{"compound": "CdCl2", "space_group": "#166", "method": "HISS", "calculated energy band gap [eV]": 5.7, "measured": "CdCl2 (phase not stated): band gap = 6.7 eV (35 K, approximate, onset of interband transition above exciton peak, reflectance)"}
{"compound": "Mn2OSe", "space_group": "#122", "method": "TPSSh", "remark": "not the ground state", "calculated energy band gap [eV]": 0.6}
{"compound": "Zn3S2Se", "space_group": "#160", "system": "+4.5% biaxial strain in the (0001) plane", "method": "optPBE-vdW", "calculated energy band gap [eV]": 1.3}
{"compound": "Pt3IrSi2", "space_group": "P-4m2", "method": "DFT-LDA", "calculated energy band gap [eV]": 0.0}
{"compound": "Zr2SiGeO8", "space_group": "I-4m2", "method": "HSE06 hybrid DFT", "calculated energy band gap [eV]": 6.5}
{"compound": "LiNbO3-type MgTiO3", "space_group": "R3c", "system": "+2% uniaxial strain along [11-20]", "method": "TASK", "calculated energy band gap [eV]": 4.3, "measured": "unstrained MgTiO3 (geikielite, R-3): band gap = 3.7 eV"}
{"compound": "TaNbNi", "space_group": "Ima2", "method": "vdW-DF3-opt2", "calculated energy band gap [eV]": 0.0}
{"compound": "Al3BN2P2", "space_group": "P-4m2", "method": "TPSS", "calculated energy band gap [eV]": 0.4}
{"compound": "Cd4HgTe5", "space_group": "#160", "system": "+4.5% shear strain between [11-20] and [0001]", "method": "HSE06 hybrid DFT", "calculated energy band gap [eV]": 0.9, "measured": "unstrained Cd4HgTe5 (alloy, F-43m): band gap = 1.05 eV (300 K, optical transmission)"}
{"compound": "ScB3N4", "space_group": "#115", "method": "DFT (PBEsol)", "calculated energy band gap [eV]": 0.0}
{"compound": "Ba4GeAs", "space_group": "#123", "method": "HSE06 hybrid DFT", "calculated energy band gap [eV]": 0.0}
{"compound": "Ti2Sn", "space_group": "#194", "method": "r2SCAN-L", "calculated energy band gap [eV]": 0.0}
{"compound": "KCuSe", "space_group": "Cmcm", "method": "HSE03", "calculated energy band gap [eV]": 2.5}
{"compound": "ReSeTe", "space_group": "#156", "method": "v2-sregTM", "calculated energy band gap [eV]": 0.0}
{"compound": "Sr2Co6Al3Ga", "space_group": "#187", "method": "vdW-DF", "calculated energy band gap [eV]": 0.0}
{"compound": "Hf2SnS2Se4", "space_group": "#156", "system": "-1.5% biaxial strain in the (0001) plane", "method": "HISS", "calculated energy band gap [eV]": 1.2}
{"compound": "Ti3In3Al2", "space_group": "#189", "method": "r2SCAN+SOC", "calculated energy band gap [eV]": 0.0}
{"compound": "NaRhS2", "space_group": "P-3m1", "system": "+2% uniaxial strain along [11-20], other dimensions held", "method": "HSE06 hybrid DFT", "calculated energy band gap [eV]": 2.0}
{"compound": "Rb2LiTeH", "space_group": "#123", "method": "HSE12s", "calculated energy band gap [eV]": 1.3}
{"compound": "Al2PAs", "space_group": "P-4m2", "system": "-2% biaxial strain in the (110) plane", "method": "HSE06 hybrid DFT", "calculated energy band gap [eV]": 2.0}
{"compound": "InGaAl3P5", "space_group": "#44", "system": "-0.5% biaxial strain in the (001) plane", "method": "HSE06 hybrid DFT", "calculated energy band gap [eV]": 2.2}
{"compound": "3R-MoS2", "method": "GFN1-xTB (tight binding)", "remark": "doubtful: it relaxed to a cell whose proportions differ from the given one's by over 8%", "calculated energy band gap [eV]": 1.0}
{"compound": "Sr2HfO4", "space_group": "#55", "method": "RS-DDH+SOC", "calculated energy band gap [eV]": 5.9}
{"compound": "NaIn3P2Te2", "space_group": "P-4m2", "system": "-3% biaxial strain in the (001) plane, other dimensions held", "method": "HSE06 hybrid DFT", "calculated energy band gap [eV]": 1.3}